{"compound": "TaMoRh2", "space_group": "P4/mmm", "system": "1 + 1 superlattice", "method": "DFT (PBEsol)", "elastic stiffness coefficient c33 [GPa]": 468.4, "elastic stiffness coefficient c44 [GPa]": 148.1, "ν_H": 0.310, "longitudinal wave velocity of the polycrystalline aggregate [km/s]": 5.705, "shear sound speed (polycrystalline) [km/s]": 2.994, "θ_D from elastic constants [K]": 406.0}
{"compound": "TaPtSe4", "space_group": "#164", "system": "1 + 1 superlattice", "method": "rev-vdW-DF2", "elastic stiffness coefficient c33 [GPa]": 33.88, "elastic stiffness coefficient c44 [GPa]": 15.41, "ν_H": 0.247}
{"compound": "NbMoWAl", "space_group": "#123", "system": "1 + 1 superlattice", "method": "HSE06 hybrid DFT", "elastic stiffness coefficient c33 [GPa]": 237.4, "elastic stiffness coefficient c44 [GPa]": 144.9, "ν_H": 0.348, "longitudinal wave velocity of the polycrystalline aggregate [km/s]": 5.525, "shear sound speed (polycrystalline) [km/s]": 2.670, "θ_D from elastic constants [K]": 355.4}
{"compound": "BaSr2Mg", "space_group": "#99", "method": "DFT (PBEsol)", "elastic stiffness coefficient c33 [GPa]": 17.08, "elastic stiffness coefficient c44 [GPa]": 13.81, "highest Gamma-point phonon wavenumber of the calculated cell [cm^-1]": 163.7, "ν_H": 0.247, "longitudinal wave velocity of the polycrystalline aggregate [km/s]": 2.894, "shear sound speed (polycrystalline) [km/s]": 1.677}
{"compound": "MgTaPt2", "space_group": "P4/mmm", "method": "DFT (PBEsol)", "elastic stiffness coefficient c33 [GPa]": 247.7, "elastic stiffness coefficient c44 [GPa]": 118.8, "ν_H": 0.273, "longitudinal wave velocity of the polycrystalline aggregate [km/s]": 4.414, "shear sound speed (polycrystalline) [km/s]": 2.466, "θ_D from elastic constants [K]": 326.6}
{"compound": "AlB2-type LuB2", "method": "HSE12s", "elastic stiffness coefficient c33 [GPa]": 379.5, "elastic stiffness coefficient c44 [GPa]": 188.3, "ν_H": 0.118, "longitudinal wave velocity of the polycrystalline aggregate [km/s]": 6.711, "shear sound speed (polycrystalline) [km/s]": 4.416, "θ_D from elastic constants [K]": 642.5}
{"compound": "ZrRu2Ge2", "space_group": "#139", "method": "DFT (PBEsol)", "elastic stiffness coefficient c33 [GPa]": 279.3, "elastic stiffness coefficient c44 [GPa]": 48.32, "highest Gamma-point phonon wavenumber of the calculated cell [cm^-1]": 314.6, "ν_H": 0.358, "longitudinal wave velocity of the polycrystalline aggregate [km/s]": 5.399, "shear sound speed (polycrystalline) [km/s]": 2.535}
{"compound": "BaPtInGe2", "space_group": "#107", "method": "DFT (PBEsol)", "elastic stiffness coefficient c33 [GPa]": 127.8, "elastic stiffness coefficient c44 [GPa]": 36.15, "highest Gamma-point phonon wavenumber of the calculated cell [cm^-1]": 200.4, "ν_H": 0.294, "longitudinal wave velocity of the polycrystalline aggregate [km/s]": 3.871, "shear sound speed (polycrystalline) [km/s]": 2.091}
{"compound": "1T-PtSe2", "space_group": "#164", "method": "r2SCAN+D3(BJ)", "elastic stiffness coefficient c33 [GPa]": 22.36, "elastic stiffness coefficient c44 [GPa]": 27.14, "ν_H": 0.224, "experiment": "PtSe2 (layered, P-3m1): C33 = 31.8 GPa (film, low-frequency Raman and coherent phonon spectroscopy)"}
{"compound": "Ca2Sn2AsP", "space_group": "#99", "method": "DFT-LDA", "elastic stiffness coefficient c33 [GPa]": 112.7, "elastic stiffness coefficient c44 [GPa]": 24.61, "ν_H": 0.251, "longitudinal wave velocity of the polycrystalline aggregate [km/s]": 4.445, "shear sound speed (polycrystalline) [km/s]": 2.563, "θ_D from elastic constants [K]": 290.3}
{"compound": "LiBS2", "space_group": "#122", "method": "DFT (PBEsol)", "elastic stiffness coefficient c33 [GPa]": 83.22, "elastic stiffness coefficient c44 [GPa]": 57.92, "highest Gamma-point phonon wavenumber of the calculated cell [cm^-1]": 692.9, "median ħω of optical transitions [eV]": 6.640, "ν_H": 0.281, "longitudinal wave velocity of the polycrystalline aggregate [km/s]": 7.238}
{"compound": "Hf2CrCd", "space_group": "#123", "method": "DFT (PBEsol)", "elastic stiffness coefficient c33 [GPa]": 134.3, "elastic stiffness coefficient c44 [GPa]": 55.12, "highest Gamma-point phonon wavenumber of the calculated cell [cm^-1]": 219.3, "ν_H": 0.335, "longitudinal wave velocity of the polycrystalline aggregate [km/s]": 3.949, "shear sound speed (polycrystalline) [km/s]": 1.966}
{"compound": "Zr2CuP2", "space_group": "#194", "method": "DFT (PBEsol)", "elastic stiffness coefficient c33 [GPa]": 190.2, "elastic stiffness coefficient c44 [GPa]": 102.9, "highest Gamma-point phonon wavenumber of the calculated cell [cm^-1]": 414.1, "ν_H": 0.288, "longitudinal wave velocity of the polycrystalline aggregate [km/s]": 6.372, "shear sound speed (polycrystalline) [km/s]": 3.477}
{"compound": "Pd2S", "space_group": "#194", "method": "DFT (PBEsol)", "elastic stiffness coefficient c33 [GPa]": 233.4, "elastic stiffness coefficient c44 [GPa]": 66.82, "ν_H": 0.397, "longitudinal wave velocity of the polycrystalline aggregate [km/s]": 4.813, "shear sound speed (polycrystalline) [km/s]": 1.990, "θ_D from elastic constants [K]": 269.3}
{"compound": "bct Sn", "space_group": "#139", "method": "WC", "elastic stiffness coefficient c33 [GPa]": 61.28, "elastic stiffness coefficient c44 [GPa]": 11.58, "ν_H": 0.394, "experiment": "Sn (I41/amd): Poisson's ratio = 0.33 (293 K, annealed)"}
{"compound": "SrCaMgH6", "space_group": "#164", "system": "2 + 2 superlattice", "method": "DFT (PBEsol)", "elastic stiffness coefficient c33 [GPa]": 104.0, "elastic stiffness coefficient c44 [GPa]": 45.61, "ν_H": 0.177, "longitudinal wave velocity of the polycrystalline aggregate [km/s]": 6.336, "shear sound speed (polycrystalline) [km/s]": 3.971, "θ_D from elastic constants [K]": 587.5}
{"compound": "HfNbSeSTe2", "space_group": "#156", "system": "1 + 1 superlattice", "method": "r2SCAN+rVV10", "elastic stiffness coefficient c33 [GPa]": 40.36, "elastic stiffness coefficient c44 [GPa]": 13.18, "ν_H": 0.217}
{"compound": "CsZnP", "space_group": "#194", "method": "r2SCAN meta-GGA", "elastic stiffness coefficient c33 [GPa]": 67.42, "elastic stiffness coefficient c44 [GPa]": 16.77, "highest Gamma-point phonon wavenumber of the calculated cell [cm^-1]": 314.0, "ν_H": 0.220, "longitudinal wave velocity of the polycrystalline aggregate [km/s]": 4.081, "shear sound speed (polycrystalline) [km/s]": 2.446}
{"compound": "AlB2-type TaB2", "space_group": "P6/mmm", "method": "BEEF-vdW", "elastic stiffness coefficient c33 [GPa]": 455.5, "elastic stiffness coefficient c44 [GPa]": 215.4, "ν_H": 0.229, "longitudinal wave velocity of the polycrystalline aggregate [km/s]": 6.886, "shear sound speed (polycrystalline) [km/s]": 4.080, "θ_D from elastic constants [K]": 641.5, "experiment": "Debye temperature = 452 K (calorimetric, low temperature, acoustic modes only convention, low-temperature heat capacity)"}
{"compound": "1T-PdSe2", "space_group": "#164", "method": "r2SCAN+D3(BJ)", "elastic stiffness coefficient c33 [GPa]": 57.87, "elastic stiffness coefficient c44 [GPa]": 13.89, "ν_H": 0.328}
{"compound": "RuO2", "space_group": "#136", "method": "DFT (PBEsol)", "elastic stiffness coefficient c33 [GPa]": 578.4, "elastic stiffness coefficient c44 [GPa]": 115.2, "ν_H": 0.347}
{"compound": "TaNbS4", "space_group": "R3m", "system": "1 + 1 superlattice", "method": "HSE06+D3(BJ)", "elastic stiffness coefficient c33 [GPa]": 81.29, "elastic stiffness coefficient c44 [GPa]": 27.00, "ν_H": 0.199}
{"compound": "KBaSb", "space_group": "P63/mmc", "method": "HSEsol", "elastic stiffness coefficient c33 [GPa]": 48.95, "elastic stiffness coefficient c44 [GPa]": 17.64, "ν_H": 0.258, "longitudinal wave velocity of the polycrystalline aggregate [km/s]": 3.228, "shear sound speed (polycrystalline) [km/s]": 1.844, "θ_D from elastic constants [K]": 182.2}
{"compound": "KNaCu2Te2", "space_group": "#164", "method": "optB88-vdW", "elastic stiffness coefficient c33 [GPa]": 35.84, "elastic stiffness coefficient c44 [GPa]": 15.65, "ν_H": 0.258, "longitudinal wave velocity of the polycrystalline aggregate [km/s]": 3.687, "shear sound speed (polycrystalline) [km/s]": 2.107, "θ_D from elastic constants [K]": 235.5}
{"compound": "alpha-Ta2C", "space_group": "#164", "method": "HSE06 hybrid DFT", "elastic stiffness coefficient c33 [GPa]": 545.6, "elastic stiffness coefficient c44 [GPa]": 146.3, "ν_H": 0.267, "longitudinal wave velocity of the polycrystalline aggregate [km/s]": 5.685, "shear sound speed (polycrystalline) [km/s]": 3.206, "θ_D from elastic constants [K]": 443.4}
{"compound": "SrAsH", "space_group": "#160", "method": "r2SCAN meta-GGA", "elastic stiffness coefficient c33 [GPa]": 58.04, "elastic stiffness coefficient c44 [GPa]": 29.80, "ν_H": 0.240, "longitudinal wave velocity of the polycrystalline aggregate [km/s]": 4.088, "shear sound speed (polycrystalline) [km/s]": 2.392, "θ_D from elastic constants [K]": 280.1}
{"compound": "CdSc2O", "space_group": "R-3m", "method": "DFT (PBEsol)", "elastic stiffness coefficient c33 [GPa]": 188.5, "elastic stiffness coefficient c44 [GPa]": 45.17, "highest Gamma-point phonon wavenumber of the calculated cell [cm^-1]": 437.4, "ν_H": 0.289, "longitudinal wave velocity of the polycrystalline aggregate [km/s]": 5.498, "shear sound speed (polycrystalline) [km/s]": 2.993}
{"compound": "PdPtAuZn", "space_group": "P4/mmm", "system": "1 + 1 superlattice", "method": "HSE06 hybrid DFT", "elastic stiffness coefficient c33 [GPa]": 202.6, "elastic stiffness coefficient c44 [GPa]": 78.15, "ν_H": 0.372, "longitudinal wave velocity of the polycrystalline aggregate [km/s]": 3.919, "shear sound speed (polycrystalline) [km/s]": 1.768, "θ_D from elastic constants [K]": 238.7}
{"compound": "ZrWSe4", "space_group": "#160", "system": "1 + 1 superlattice", "method": "optB88-vdW", "elastic stiffness coefficient c33 [GPa]": 43.34, "elastic stiffness coefficient c44 [GPa]": 9.21, "ν_H": 0.284}
{"compound": "SiGeS4", "space_group": "#164", "system": "1 + 1 superlattice", "method": "DFT-LDA", "elastic stiffness coefficient c33 [GPa]": 34.42, "elastic stiffness coefficient c44 [GPa]": 12.64, "ν_H": 0.220}
{"compound": "LaCoGa2Bi", "space_group": "P4/mmm", "method": "DFT (PBEsol)", "elastic stiffness coefficient c33 [GPa]": 126.7, "elastic stiffness coefficient c44 [GPa]": 22.08, "highest Gamma-point phonon wavenumber of the calculated cell [cm^-1]": 306.0, "ν_H": 0.318, "longitudinal wave velocity of the polycrystalline aggregate [km/s]": 3.769, "shear sound speed (polycrystalline) [km/s]": 1.949}
{"compound": "VMo2", "space_group": "#164", "method": "DFT (PBEsol)", "elastic stiffness coefficient c33 [GPa]": 380.5, "elastic stiffness coefficient c44 [GPa]": 129.2, "ν_H": 0.315, "longitudinal wave velocity of the polycrystalline aggregate [km/s]": 6.582, "shear sound speed (polycrystalline) [km/s]": 3.421, "θ_D from elastic constants [K]": 467.5}